{"compound": "kyanite (Al₂SiO₅)", "measured": "a = 7.126, b = 7.852, c = 5.572 Å (single crystal, single-crystal X-ray diffraction, on the paper's own axes), density = 3.6 g/cm³ (kyanite)", "method": "PBE", "lattice constant a [Å]": 5.654, "unit cell dimension b [Å]": 7.228, "cell length c [Å]": 7.963, "D_calc [g/cc]": 3.513, "mean nearest-neighbour distance [Å]": 1.741, "minimum distance from Al to any other atom [Å]": 1.841}
{"compound": "K2PbHfO4", "space_group": "P-3m1", "method": "MACE-MPA-0 (machine-learned potential)", "formation enthalpy [eV/atom]": -1.70}
{"compound": "CdSnSe2Te", "space_group": "R3m", "system": "on the lattice of PbSnSe2Te", "method": "vdW-DF-cx", "density of electronic states g(E) within roughly 0.2 eV on either side of the Fermi level [states/eV per atom]": 0.506}
{"compound": "Mo₂Pt₃", "space_group": "P3̄m1", "method": "MACE-MPA-0 (machine-learned potential)", "minimum optical phonon frequency ω_min at the Γ point (imaginary modes negative) [1/cm]": -78.09}